crystal & symmetry & case & functional & remark & result & measured \\
\hline
cubic Li2O & Fm-3m & under +6.75% shear between [001] and [110] & OFR2 & - & energy relative to the unstrained cell 7.572 meV/atom; shear stress 4.949 GPa & - \\
monoclinic Bi2Te2Se & C2/m & - & SevenNet-0+D3(BJ) (machine-learned potential) & - & volume 32 Å³ per atom & - \\
rhombohedral Hg4Be3Se2Te5 & R3m & - & HSE06 & - & calculated smallest direct gap 0.327 eV; hole mass (harmonic mean over directions) 0.165 m_e & - \\
hexagonal Ti4N2PSe & P-6m2 & - & LDA & - & density of states within about 0.2 eV of the Fermi level 0.390 states/eV per atom & - \\
hexagonal TiNbC2 & P-6m2 & - & HSE06 & - & density of states within about 0.2 eV of the Fermi level 0.227 states/eV per atom; mean Fermi velocity 7.197 10⁵ m/s & - \\
orthorhombic Mg4Sc4CoNi & Cmmm & - & MACE-MPA-0 (machine-learned potential) & - & transverse speed of sound in a polycrystal 2.992 km/s; elastic Debye temperature 363.5 K & - \\
CdHgBe4S6 & P3m1 & - & PBEsol & - & mean electron effective mass 0.33 electron masses & - \\
hexagonal LaScO3 & P-6m2 & using the LaYO3 cell parameters & TASK & - & calculated smallest direct gap 3.227 eV & unstrained LaScO3 (Pnma): band gap = 6.0 eV (onset of optical conductivity) \\
monoclinic Nb8NiRu3 & C2/m & - & HSE06 & - & calculated band gap 0.0 eV & - \\
cubic VPd2Al & Fm-3m & - & AM05 & not the ground state & largest spin moment on one atom 1.434 μB & - \\
orthorhombic TiTaAl4 & Amm2 & - & HSE12 & - & calculated band gap 0.0 eV & - \\
trigonal LiCaYF6 & P3 & - & HSE06 & - & mean electron effective mass 0.65 electron masses & - \\
tetragonal ordered Mg0.6Zn0.4Se & I-4m2 & - & r2SCAN+D3(BJ) & - & volume 24 Å³ per atom & - \\
SrSb2SnO6 & R3 & - & r2SCAN & doubtful & static dielectric constant 7 & - \\
orthorhombic RbNa2P & Pmmn & - & PET-OMAD-S (machine-learned potential) & without LO-TO splitting & highest zone-center phonon frequency 225 cm⁻¹ & - \\
PbSnO3 & R-3 & at 6 GPa & r2SCAN & - & lowest optical phonon at the zone centre (negative if imaginary) 98.29 cm⁻¹; mean electronic relative permittivity 4.851; long-wavelength refractive index (mean over directions) 2.203; birefringence (extraordinary less ordinary index) -0.039 & - \\
Si2CN4 & Aea2 & +2.25% shear strain between [001] and [100] & r2SCAN & - & mean distance to the nearest neighbour 1.490 Å; shortest distance from N to its first shell of neighbours 1.202 Å; longest distance from N to its first shell of neighbours 1.734 Å & - \\
orthorhombic ordered Ta0.5Nb0.5 & Cmme & - & MS-PBEl & - & calculated band gap 0.0 eV & - \\
tetragonal Pt2AuZn3 & P4/mmm & external pressure of 3 GPa & OFR2 & - & volume 14 Å³ per atom & - \\
tetragonal ordered Mg0.5Zn0.5O & P-4m2 & external pressure of 3 GPa & DSH & - & calculated band gap 5.2 eV & Mg0.5Zn0.5O (alloy): band gap = 4.5 eV (film) \\
BeZn3Te4 & P-43m & - & BLYP+D3(BJ)-ATM & - & static dielectric constant 11 & - \\
orthorhombic GaTeS & Cmcm & external pressure of 4.5 GPa & MACE-MPA-0 (machine-learned potential) & - & volume 22 Å³ per atom & - \\
tetragonal Lu2S & P4/nmm & - & r2SCAN & - & resistivity from phonons at 300 K (in the basal plane) 54.61 μΩ cm; resistivity from phonons at 300 K (along c) 51.12 μΩ cm; electron-phonon coupling constant λ 0.393; electrons' mean free path at 300 K 4.894 nm & - \\
orthorhombic W2Nb & Cmmm & - & BLYP & - & density of states within about 0.2 eV of the Fermi level 0.455 states/eV per atom & - \\